First-principles data

ordered Hf0.5Zr0.5S1.5Se0.5 (P3m1, #156), neutral O_i center, 24-atom supercell by PBE+D3(BJ) → computed largest gap near EF 0.444 eV, computed electronic gap between occupied and empty levels 0.444 eV
K2PdBr4 (P4/mmm) by DFT (PBEsol) → average volume per atom 33.1 A^3/atom [measured: volume = 33.79 Å³/atom (diffraction)]
t-lanthanum niobate(001), 11.7 Å thick by DFT (PBE) → computed bandgap energy 3.89 eV [measured: bulk LaNbO4 (monoclinic fergusonite, C2/c): band gap = 4.35 eV (powder, UV-vis diffuse reflectance)]
fluorite-type cobalt disilicide (Fm-3m, #225), Zn_Co center, sublattice concentration 1/8 by DFT (LDA) → substitution energy E_sub 2.51 eV
Al4BAs5 (Cm), neutral As vacancy (site 3 of 5), 30-atom cell by DFT (PBEsol) (remark: doubtful: the moment doesn't fit the electron count, so bands are partly filled on this k-mesh) → total spin magnetic moment of the cell 0.502 μ_B, largest atomic spin magnetic moment 0.026 μ_B
HfVO4(010) (Cmmm, #65), 6.7 Å thick by revPBE → E_vac − EF 4.99 eV
Ag2NiSn, (100) surface slab, roughly 9 angstroms thick, using the ordered phase's crystallographic axes, outermost nickel atoms replaced by cobalt by DFT (PBEsol) → E_vac − EF 4.61 eV
Mg2SO (I-42d, #122) by HSE06@PBE → computed bandgap energy 2.30 eV